First-principles data

Al₃P₂As [P3m1] by DFT (LDA) (remark: without LO-TO splitting) -> ω_max(Γ) 440 cm-1
Ga2AlP3 [I-4m2] by DFT-PBEsol (remark: without LO-TO splitting) -> ω_max(Γ) 444 cm-1
AlInSb₂ [P4̄m2] by DFT-PBEsol (remark: without LO-TO splitting) -> ω_max(Γ) 308 cm-1
PtZrGe [F4̄3m], -1% strain applied along the [110] axis by SevenNet-l3i5 (machine-learned potential) (remark: without LO-TO splitting) -> ω_max(Γ) 190 cm-1
PtRuHfSi₂ [I4̄m2] by PET-OMat-S (machine-learned potential) (remark: without LO-TO splitting) -> ω_max(Γ) 558 cm-1
B2 AlNi by DFT (r2SCAN) (remark: without LO-TO splitting) -> ω_max(Γ) 310 cm-1
alpha-AlLiO₂ [R3̄m], at 3 gigapascals by DFT-PBEsol (remark: without LO-TO splitting) -> ω_max(Γ) 724 cm-1
Zn₂CaAs₂ [P3̄m1] by PET-OMAD-S (machine-learned potential) (remark: without LO-TO splitting) -> ω_max(Γ) 216 cm-1
ZrMoN₂ [P4/nmm] by DFT-PBEsol (remark: without LO-TO splitting) -> ω_max(Γ) 572 cm-1
IrRu₂ [P3̄m1] by DFT-PBEsol (remark: without LO-TO splitting) -> ω_max(Γ) 248 cm-1
AlB2-type TaB2 [P6/mmm], at 6 GPa by DFT-PBEsol (remark: without LO-TO splitting) -> ω_max(Γ) 841 cm-1
Al₂CuIr [P4/mmm] by DFT-PBE (remark: without LO-TO splitting) -> ω_max(Γ) 325 cm-1
Al₆WNb [Cmmm] by PET-OMat-S (machine-learned potential) (remark: without LO-TO splitting) -> ω_max(Γ) 404 cm-1
GaAlN2 [P3m1] by DFT-PBEsol (remark: without LO-TO splitting) -> ω_max(Γ) 700 cm-1
GaScAl2N4 [R-3m] by DFT-PBEsol (remark: without LO-TO splitting) -> ω_max(Γ) 758 cm-1
stishovite (SiO₂) by PET-OMAD-S (machine-learned potential) (remark: without LO-TO splitting) -> ω_max(Γ) 911 cm-1; vs observed: highest zone-centre phonon 967 cm⁻¹ (rutile (stishovite), Raman scattering)
CsCl-type AuMg, -1.6% strain applied along the [001] axis by PET-OMat-S (machine-learned potential) (remark: without LO-TO splitting) -> ω_max(Γ) 191 cm-1
Al₃Ag [Pm3̄m] by DFT-PBEsol (remark: without LO-TO splitting) -> ω_max(Γ) 286 cm-1
B1 CsI by PET-OMAD-S (machine-learned potential) (remark: without LO-TO splitting) -> ω_max(Γ) 58 cm-1; vs observed: CsI (Pm-3m): highest zone-centre phonon 63.7 cm⁻¹ (give or take 1.7)
Heusler PbPd₂Lu [Fm3̄m] by DFT-PBEsol (remark: without LO-TO splitting) -> ω_max(Γ) 123 cm-1
Ga₂PSb [P3m1] by PET-OMAD-S (machine-learned potential) (remark: without LO-TO splitting) -> ω_max(Γ) 329 cm-1
Cu₃Pt [Pm3̄m] by DFT-PBEsol (remark: without LO-TO splitting) -> ω_max(Γ) 240 cm-1
AlIrCuTi [F4̄3m] by DFT-PBEsol (remark: without LO-TO splitting) -> ω_max(Γ) 306 cm-1
Co₂IrTa [P4/mmm] by DFT (r2SCAN) (remark: without LO-TO splitting) -> ω_max(Γ) 246 cm-1
HfBeSi [P6₃/mmc] by DFT-PBEsol (remark: without LO-TO splitting) -> ω_max(Γ) 692 cm-1
NbTaP₂ [P6̄m2] by DFT (r2SCAN) (remark: without LO-TO splitting) -> ω_max(Γ) 398 cm-1
CaO, at 8 gigapascals by DFT-PBEsol (remark: without LO-TO splitting) -> ω_max(Γ) 318 cm-1; vs observed: CaO (Fm-3m) at ambient pressure: highest zone-centre phonon 311 cm⁻¹
L21 AlCu₂Ti by PET-OMAD-S (machine-learned potential) (remark: without LO-TO splitting) -> ω_max(Γ) 282 cm-1
half-Heusler ScPdSb [F-43m], at 3 GPa by DFT-PBEsol (remark: without LO-TO splitting) -> ω_max(Γ) 230 cm-1
CdZnTe₂ [P4̄m2] by PET-OMAD-S (machine-learned potential) (remark: without LO-TO splitting) -> ω_max(Γ) 174 cm-1
RhTe [P6₃/mmc] by DFT-PBEsol (remark: without LO-TO splitting) -> ω_max(Γ) 209 cm-1
rock-salt ZrN [Fm3̄m], under biaxial strain of -1% in the (001) plane by CHGNet 0.3.0 (machine-learned potential) (remark: without LO-TO splitting) -> ω_max(Γ) 277 cm-1